Simulation summary

## niter (KNO3)
r²SCANh results
lattice constant a: 6.243 Å
lattice constant b: 5.411 Å
lattice constant c: 9.177 Å
measured: a = 6.431, b = 5.414, c = 9.166 Å (298 K, diffraction, on the paper's own axes)

## Pd2ZrIn (Fm-3m)
PBE+D3 results
lattice constant a: 6.546 Å
measured: a = 6.553 Å (polycrystal, powder X-ray diffraction)

## tetragonal AuI (P42/ncm)
DFT-PBEsol results
lattice constant a: 4.214 Å
lattice constant c: 14.156 Å
measured: a = 4.35 Å (AuI type, tetragonal)

## B2 CoAl (Pm-3m)
optB88-vdW results
lattice constant a: 2.845 Å
measured: a = 2.86 Å

## tetragonal OsAl2 (I4/mmm)
revPBE results
lattice constant a: 3.195 Å
lattice constant c: 8.376 Å
measured: a = 3.162, c = 8.302 Å (MoSi2 type)

## Pd2TiIn (Fm-3m)
SCAN results
lattice constant a: 6.374 Å
measured: a = 6.365 Å

## cubic Laves phase NbCr2
BEEF-vdW results
lattice constant a: 6.957 Å
measured: a = 6.99 Å (MgCu2 type)

## MnP-type NiSi (Pnma)
r²SCAN+D4 results
lattice constant a: 5.088 Å
lattice constant b: 3.344 Å
lattice constant c: 5.534 Å
measured: a = 5.178, b = 3.331 Å (orthorhombic Pnma, Pnma setting, powder XRD, on the paper's own axes)

## monoclinic Cs3Nb2AsSe11 (Cc)
r²SCANh results
lattice constant a: 15.439 Å
lattice constant b: 14.127 Å
lattice constant c: 10.356 Å
cell angle β: 97.62 degrees

## pyrite-type SiP2 (Pa-3)
HSE06+D3 results
lattice constant a: 5.618 Å
measured: a = 5.705 Å (pyrite)

## orthorhombic La2S3 (Pnma)
r²SCAN+rVV10 results
lattice constant a: 7.587 Å
lattice constant b: 4.150 Å
lattice constant c: 15.844 Å
measured: a = 7.66, b = 4.22, c = 15.95 Å (diffraction, on the paper's own axes)

## FeSi-type CrSi
PBE+D3 results
lattice constant a: 4.541 Å
measured: a = 4.629 Å (B20 (FeSi type), X-ray diffraction)

## monoclinic AlVTe2O8 (P21/c)
LAK results
lattice constant a: 8.111 Å
lattice constant b: 4.833 Å
lattice constant c: 17.802 Å
cell angle β: 112.71 degrees
measured: a = 7.935 Å (298 K, X-ray diffraction, on the paper's own axes)

## orthorhombic NaOsO3 (Pnma)
r²SCAN+D4 results
lattice constant a: 5.367 Å
lattice constant b: 7.548 Å
lattice constant c: 5.301 Å
measured: a = 5.384, b = 7.58, c = 5.328 Å (synchrotron powder XRD, on the paper's own axes)

## B33 ZrNi (Cmcm)
r²SCANh results
lattice constant a: 3.233 Å
lattice constant b: 10.047 Å
lattice constant c: 4.049 Å
measured: a = 3.268, c = 4.101 Å (on the paper's own axes)

## La4Cu6MnS10 (P-1)
r²SCAN+D3 results
remark: D3 may have made this false
lattice constant a: 6.548 Å
lattice constant b: 7.270 Å
lattice constant c: 8.768 Å
cell angle α: 83.58 degrees
cell angle β: 74.33 degrees
cell angle γ: 89.91 degrees

## tetragonal RuIn3 (P42/mnm)
DFT-r2SCAN results
lattice constant a: 7.021 Å
lattice constant c: 7.301 Å
measured: a = 6.995, c = 7.236 Å (powder X-ray diffraction)

## D023 ZrAl3 (I4/mmm)
revPBE+D3 results
lattice constant a: 3.946 Å
lattice constant c: 16.973 Å
measured: a = 4.01, c = 17.3 Å (D0_23)

## thenardite-type Cd2SiO4
DFT-HSE06 results
lattice constant a: 6.049 Å
lattice constant b: 9.883 Å
lattice constant c: 11.807 Å
measured: a = 6.011 Å (single crystal, single-crystal X-ray diffraction, on the paper's own axes)

## Sc5Si3 (P63/mcm)
BEEF-vdW results
lattice constant a: 7.879 Å
lattice constant c: 5.802 Å
measured: a = 7.861, c = 5.812 Å (Mn5Si3 type)

## tetragonal GdAg2 (I4/mmm)
rev-vdW-DF2 results
lattice constant a: 3.744 Å
lattice constant c: 9.284 Å
measured: a = 3.728, c = 9.296 Å (MoSi2 type, X-ray diffraction)

## Bi4Ge3O12 (I-43d)
DFT-HSE06 results
lattice constant a: 10.606 Å
measured: a = 10.497 Å (diffraction)

## orthorhombic CaZn2 (Imma)
DFT-HSE06 results
lattice constant a: 4.620 Å
lattice constant b: 7.401 Å
lattice constant c: 7.628 Å
measured: a = 4.591, b = 7.337, c = 7.667 Å (on the paper's own axes)

## L21 Ni2MnGa
LAK results
lattice constant a: 5.895 Å
measured: a = 5.824 Å (polycrystal, 295 K, powder X-ray diffraction)

## Nd4InSbS9 (P43212)
PBE0 results
lattice constant a: 10.200 Å
lattice constant c: 27.939 Å
measured: a = 10.072, c = 27.829 Å (293 K, diffraction)

## monoclinic Ca2Ta2O7 (C2)
r²SCAN0 results
lattice constant a: 12.664 Å
lattice constant b: 7.347 Å
lattice constant c: 42.335 Å
cell angle β: 95.72 degrees

## cubic PrRu4P12 (Im-3)
r²SCAN+D4 results
lattice constant a: 8.056 Å
measured: a = 8.042 Å (filled skutterudite)

## half-Heusler TiPtSn
DFT (LDA) results
lattice constant a: 6.107 Å
measured: a = 6.16 Å (diffraction)

## tetragonal ScAg2 (I4/mmm)
r²SCAN+D3 results
lattice constant a: 3.505 Å
lattice constant c: 8.857 Å
measured: a = 3.519, c = 8.992 Å (MoSi2 type)

## cubic GaV4Se8
RPBE results
lattice constant a: 10.368 Å
measured: a = 10.141 Å (cubic lacunar spinel, powder, 300 K, x-ray diffraction)

## rhombohedral CsGeBr3 (R3m)
DFT-PBEsol results
lattice constant a: 7.767 Å
lattice constant c: 9.661 Å
measured: a = 7.899, c = 9.998 Å (powder X-ray diffraction)

## orthorhombic CsHoZnTe3 (Cmcm)
r²SCAN0 results
lattice constant a: 4.399 Å
lattice constant b: 17.061 Å
lattice constant c: 11.644 Å
measured: a = 4.376, b = 16.721, c = 11.582 Å (153 K, diffraction, on the paper's own axes)